Y₄OS₃ [Cmmm] | HSE06 hybrid DFT | average DOS within approximately ±0.2 eV of the Fermi level 0.291 states/eV per atom | isotropic shear modulus μ (Hill approximation) 62.32 GPa | E_VRH 156.1 GPa | Poisson's ratio ν_H in the Hill approximation 0.253 | polycrystalline longitudinal sound velocity 6.093 km s⁻¹ | shear sound speed (polycrystalline) 3.505 km s⁻¹
silver dicyanamide [Pnma] | DFT (PBEsol) | wavenumber of the lowest-lying optical phonon at the Brillouin zone centre (negative if imaginary) -35.61 cm^-1 | average ε_∞ 3.677 | directionally averaged long-wavelength refractive index 1.917
SrYSi [I4/mmm] | BEEF-vdW | formation energy from the elements -0.44 eV per atom
Rb₂H₂S [C2/c] | r2SCAN+D3(BJ) (remark: doubtful: it includes the strain energy of another functional's geometry) | formation energy from the elements -0.80 eV per atom
PbZn₄Se₂Te₃ [R3m] | PBEsol+D3(BJ) | reciprocal of the direction-averaged inverse hole effective mass 0.281 mₑ
SnGe3O8 [Cmmm] | DFT (PBEsol) | formation energy from the elements -1.72 eV per atom
Ga₃Al₂BAs₆ [P3m1], biaxially strained by +0.8% in the (0001) plane | DFT-LDA (remark: doubtful: the gap is so narrow that the bands may be crossed or inverted) | theoretical bandgap energy 0.09 eV
La2Au3Ag [Pmm2] | optB86b-vdW (remark: doubtful: it includes the strain energy of another functional's geometry) | formation energy from the elements -0.71 eV per atom
Al3As2Sb [P3m1] | PBEsol0 | theoretical bandgap energy 1.99 eV
wolframite-type NiMoO4 [P2/c], +2% biaxial strain in the (010) plane, other dimensions held | MACE-MPA-0 (machine-learned potential) (remark: not the ground state; without LO-TO splitting) | highest-frequency Γ mode without LO–TO splitting 772 cm^-1; vs expt.: unstrained NiMoO4 (P2/c): highest zone-centre phonon 852 cm⁻¹ (polycrystal, 295 K, Raman spectroscopy)
Ca₂MgS₃ [P-3m1] | evGW0@r2SCAN | theoretical lowest direct band-gap energy E_dir 5.590 eV
MgBe2P2 [P-3m1] | r2SCAN meta-GGA | formation energy from the elements -0.57 eV per atom
BaSr₃O₄ [Pm-3m], +2% (001) biaxial strain, out-of-plane dimension fixed | LDA+SOC | strain-induced change in total energy 9.627 meV/atom | mean in-plane stress (negative in compression) 4.202 GPa
Ti₇Ir [Pm-3] | PET-MAD-S 1.6 (machine-learned potential) (remark: doubtful: the cell is unstable against strain in DFT) | K_0 125 GPa
MnFe2Co3 [P2/m] | optB88-vdW | average DOS within approximately ±0.2 eV of the Fermi level 1.482 states/eV per atom | spin polarization near E_F 30.68 % | maximum site-projected spin moment 1.611 μ_B
CrSbF6 [R-3], +1.5% shear strain between [1-100] and [0001] | r2SCAN+rVV10 | magnetization M 0.38 Bohr magnetons per atom
Ti₂W [I4/mmm], biaxially strained by -3% in the (001) plane | r2SCAN+SOC | mean atomic volume 16.1 Å3/atom
V₂Se₅ [C2/c] | PET-OMat-S (machine-learned potential) | formation energy from the elements -0.45 eV per atom
hydrogen [Pa-3], P = 2 GPa | HSE06+D3 (remark: doubtful: the pseudopotential, basis or grid may have caused an error) | density 0.225 g cm⁻³; vs expt.: H2 (solid, P63/mmc) at ambient pressure: density 0.088 g/cm³
RbKAgNbO₄ [I-4] | DFT (PBEsol) | formation energy from the elements -1.83 eV per atom
RuAl₇ [P4/mmm] | r2SCAN meta-GGA | basal-plane ρ_e-ph at 300 K 9.940 micro-ohm cm | ρ_ph(300 K) along c 15.70 micro-ohm cm | electron-phonon coupling parameter 0.506 | electron mean free path at 300 K 8.751 nm
Cu₄SnSb₁₀ [R3m] | r2SCAN meta-GGA | formation energy from the elements 0.16 eV per atom
HfCoNiSi₃ [R3m], biaxially strained by -0.5% in the (0001) plane | PET-OMAD-S (machine-learned potential) (remark: without LO-TO splitting) | highest-frequency Γ mode without LO–TO splitting 347 cm^-1
ZnHfN₂ [R-3m] | r2SCAN meta-GGA | formation energy from the elements -1.07 eV per atom